Computed values

DFT (PBEsol) predicts that Hf6TiMnPd4 (I4mm) (remark: not the ground state) has a magnetization M of 0.21 μ_B/atom.

SCAN predicts that Ru2CoNiAl4 (I-4m2) (remark: doubtful: it includes the strain energy of another functional's geometry) has a relative energy vs. the P4/mmm ordering with 100% heteroatomic pairs of 26.61 meV atom⁻¹.

DFT (LDA) gives NpPt2 (Fd-3m) a volume of 17.8 A^3/atom.

GFN1-xTB (tight binding) predicts that W (tungsten) (Fd-3m) (biaxially strained by +2.25% in the (001) plane) has a volume of 18.6 A^3/atom. Experiment gives unstrained W (Im-3m) a volume of 15.85 Å³/atom (diffraction).

B3LYP gives Mg2Ge5ZnO8 (P4mm) (at 2 GPa) a calculated E_gap of 1.83 eV.

DFT (r2SCAN) gives L12 Pd3Sn a Voigt–Reuss–Hill shear modulus of 62.21 GPa, an aggregate Young's modulus Y (VRH) of 166.2 GPa, a C11 of 231.7 GPa, a C12 of 136.5 GPa, a C44 of 74.43 GPa and a VRH Poisson's ratio of 0.335.

optPBE-vdW predicts that PbZnSe2 (I-42d) has a formation energy of -0.51 eV per atom.

SCAN gives Ru3CoNi4 (P4/mmm) a magnetization M of 0.48 μ_B/atom.

DFT (PBEsol) gives Sc3Mn2PtGe3 (Amm2) (magnetic ordering: ferromagnetic) a magnetization M of 0.42 μ_B/atom.

DFT (LDA) gives InSbSTe2 (Cm) (remark: doubtful: it includes the strain energy of another functional's geometry) a formation energy of -0.03 eV per atom.

DFT (PBEsol) gives WTlCl6 (F-43m) (remark: without LO-TO splitting) a maximum zone-center phonon frequency (no LO-TO splitting) of 381 cm⁻¹.

DFT (r2SCAN) gives Pt6GeSi2 (Fmmm) a D(E) averaged from about 0.2 eV below to about 0.2 eV above E_F of 0.248 states/eV per atom.

PET-OMat-S (machine-learned potential) predicts that VB4 (Immm) has a Voigt–Reuss–Hill shear modulus of 238.2 GPa, an aggregate Young's modulus Y (VRH) of 542.3 GPa, a VRH Poisson's ratio of 0.138, a polycrystalline longitudinal sound velocity of 11.96 km s⁻¹, a polycrystalline transverse sound velocity of 7.753 km s⁻¹ and a Debye temperature from elastic constants of 1272 K.

DFT (PBEsol) predicts that VAu3 (Pm-3m) (noncoplanar tetrahedral spin state) has a magnetization M of 0.00 μ_B/atom.

DFT (PBEsol) gives Ti5W4Ir (P4/mmm) a lowest ω_opt(Γ) (< 0 if imaginary) of 46.77 cm⁻¹.

WC predicts that CsCl-type RhFe (in the RhGa lattice) has a magnetization M of 2.11 μ_B/atom. In experiments on unstrained RhFe (CsCl-type, Pm-3m), the saturation moment per atom is 1.85 μB (polycrystal, 52.0 at.% Rh; high-temperature ferromagnetic phase, extrapolated to 0 K, magnetization).

DFT (r2SCAN) gives Ta3Rh3Cu4 (P3m1) a formation energy of 0.15 eV per atom.

DFT (PBEsol) predicts that Nb2WMo4 (Fmm2) (at 6 GPa) has a volume of 15.6 A^3/atom.

DFT (r2SCAN) gives SrMgZn2In2 (P-3m1) a formation energy of -0.29 eV per atom.

r2SCAN+SOC gives BaRh3Sn2 (P6/mmm) (biaxially strained by -3% in the (11-20) plane) a mean in-plane stress σ_∥ (positive = tensile) of -7.842 GPa.

PET-OMat-S (machine-learned potential) gives Ta5Mn4Co (P4/mmm) a bulk modulus B_0 of 223 GPa.

SevenNet-l3i5 (machine-learned potential) predicts that Ru2Co3Ag3 (Pmm2) has a Voigt–Reuss–Hill shear modulus of 19.29 GPa, an aggregate Young's modulus Y (VRH) of 55.06 GPa, a VRH Poisson's ratio of 0.427, a polycrystalline longitudinal sound velocity of 3.862 km s⁻¹, a polycrystalline transverse sound velocity of 1.377 km s⁻¹ and a Debye temperature from elastic constants of 191.8 K.

MACE-MPA-0 (machine-learned potential) predicts that Mn3Co4Al (Cmmm) (biaxially strained by +1.5% in the (001) plane) has a strain energy of 4.478 meV atom⁻¹ and a mean in-plane stress σ_∥ (positive = tensile) of 4.053 GPa.

DFT (r2SCAN) predicts that HfIrAg (Cmcm) has a D(E) averaged from about 0.2 eV below to about 0.2 eV above E_F of 0.389 states/eV per atom, a Voigt–Reuss–Hill shear modulus of 55.05 GPa, an aggregate Young's modulus Y (VRH) of 149.7 GPa, a VRH Poisson's ratio of 0.360, a polycrystalline longitudinal sound velocity of 4.086 km s⁻¹ and a polycrystalline transverse sound velocity of 1.913 km s⁻¹.

MS0 gives CaK2Se2 (P-3m1) (biaxially strained by -0.8% in the (10-10) plane) a volume of 31.8 A^3/atom.

DFT (PBEsol) gives NbCo2 (P63/mmc) (uniaxially strained by -1.5% along [0001]) a volume of 12.2 A^3/atom. Experiment gives unstrained NbCo2 (Fd-3m) a volume of 12.95 Å³/atom (diffraction).

DFT (LDA) predicts that wolframite-type magnesium tungstate (biaxially strained by -0.5% in the (001) plane) (remark: doubtful) has a directional harmonic mean hole mass ⟨1/m_h*⟩⁻¹ of 3.962 mₑ.

DFT (PBEsol) predicts that In2Ga3N5 (R3m) (uniaxially strained by +1% along [11-20]) has a strain energy of 0.831 meV atom⁻¹ and a stress along the uniaxial loading direction (positive for tension) of 1.977 GPa.

rVV10 gives C6H8N2O2 (P21/c) (at 1.5 GPa) (remark: without LO-TO splitting) a maximum zone-center phonon frequency (no LO-TO splitting) of 3107 cm⁻¹.

DFT (r2SCAN) predicts that La3Co2Sn7 (Cmmm) has a D(E) averaged from about 0.4 eV below to about 0.4 eV above E_F of 0.578 states/eV per atom.

DFT (r2SCAN) predicts that GeBi2Te4 (I-4m2) has a theoretical density of 7.065 g/cm^3, an average nearest-neighbour interatomic distance of 3.046 angstrom, a unit cell dimension a of 6.205 angstrom, a c of 12.22 angstrom and a mean bond length between the Bi site and its 6 nearest neighbours of 3.114 angstrom. Experimentally, GeBi2Te4 (trigonal, R-3m) has a density of 7.512 g/cm³ (calculated from X-ray cell).

GAM predicts that CrRu2ZnN (P4/mmm) has a volume of 12.8 A^3/atom.